orthorhombic Cs₄Pu₃O₁₂ (cesium plutonium oxide) in Immm by DFT (r2SCAN) -> volume 21.4 Å³ per atom
trigonal ZrCu₂As₂ (zirconium copper arsenide) in P-3m1 by DFT (r2SCAN) -> volume 17.1 Å³ per atom
tetragonal Pt₅HgAs (platinum mercury arsenide) in P4/mmm by DFT (r2SCAN) -> volume 16.6 Å³ per atom
rhombohedral K₄BeSb₂ (potassium beryllium antimonide) in R-3m by hybrid DFT (HSE06) -> volume 40.8 Å³ per atom
cubic Ba₂MnSbO₆ in Fm-3m by DFT (PBE) -> volume 13.6 Å³ per atom
monoclinic BaFeF₅ (barium iron fluoride) in Cm by DFT (r2SCAN) -> volume 14.8 Å³ per atom [lab value: BaFeF5 (P21/c): volume 15.30 Å³/atom (diffraction)]
monoclinic Mg₃ZnO₄ (magnesium zinc oxide) in C2/m by r²SCANh -> volume 9.3 Å³ per atom
double perovskite Sr₂NiUO₆ by r²SCAN+U -> volume 13.6 Å³ per atom
rhombohedral RbKNa₄As₂ (rubidium potassium sodium arsenide) in R-3m by DFT (r2SCAN) -> volume 25.5 Å³ per atom
trigonal MgFeO₂(OH) in P-3m1 by r²SCAN+rVV10 -> volume 9.8 Å³ per atom
trigonal Al₅MoN₄ (aluminum molybdenum nitride) in P3m1 by DFT (r2SCAN) -> volume 11.7 Å³ per atom
tetragonal ZrTa₈S (zirconium tantalum sulfide) in P4/nmm by DFT (PBE) -> volume 18.5 Å³ per atom
ThMgAl in I4/mmm, no spin by DFT (r2SCAN) -> volume 25.2 Å³ per atom
cubic La-Co-In compound La₁₂Co₆In in Im-3 by DFT (r2SCAN) -> volume 27.9 Å³ per atom
trigonal PbNi₃O₆ (lead nickel oxide) in P-31m by r²SCAN+U -> volume 11.9 Å³ per atom
rhombohedral AlU₃O₆(OH)₆ in R-3 by r²SCAN+U -> volume 11.6 Å³ per atom
orthorhombic K₂NaLaP₂ (potassium sodium lanthanum phosphide) in Ibam by DFT (r2SCAN) -> volume 32.6 Å³ per atom
hexagonal Gd-Ni-Sn compound GdNi₃Sn₂ in P6/mmm by DFT (PBE) -> volume 18.0 Å³ per atom
orthorhombic Rb₂AgVS₄ (rubidium silver vanadium sulfide) in Fddd by DFT (PBE) -> volume 29.8 Å³ per atom [lab value: volume 28.16 Å³/atom (diffraction)]
tetragonal cesium hydroxide (CsOH) in P4mm by r²SCAN+rVV10 -> volume 18.1 Å³ per atom
orthorhombic Li₆Zn₅O₈ (lithium zinc oxide) in F222 by DFT (r2SCAN) -> volume 10.2 Å³ per atom
HgV4O8 in I4/m by DFT (r2SCAN) -> volume 11.2 Å³ per atom
orthorhombic K₂CrIr₃As₄ (potassium chromium iridium arsenide) in C222 by DFT (r2SCAN) -> volume 21.9 Å³ per atom
BaIn2O4 in Fd-3m by DFT (PBE) -> volume 16.6 Å³ per atom [lab value: BaIn2O4 (P21/c): volume 14.68 Å³/atom (diffraction)]
hexagonal Rb₂ThF₆ (rubidium thorium fluoride) in P-62m by DFT (r2SCAN) -> volume 17.3 Å³ per atom [lab value: volume 17.29 Å³/atom (diffraction)]
Ba2InI3F2 in I4/mmm by DFT (r2SCAN) -> volume 34.6 Å³ per atom
SbCH3Cl2 in P21/m by r²SCAN+rVV10 -> volume 17.8 Å³ per atom
Rb3Ru4P5 in Im-3m by r²SCAN+rVV10 -> volume 23.3 Å³ per atom
orthorhombic TbNiSi (terbium nickel silicide) in Pnma by DFT (PBE) -> volume 17.3 Å³ per atom
triclinic LaI₂Br in P-1 by r²SCAN+rVV10 -> volume 36.5 Å³ per atom
TiMoH4 in R-3m by DFT (r2SCAN) -> volume 7.1 Å³ per atom
tetragonal KMnBr₄ (potassium manganese bromide) in I4₁/a by DFT (r2SCAN) -> volume 34.5 Å³ per atom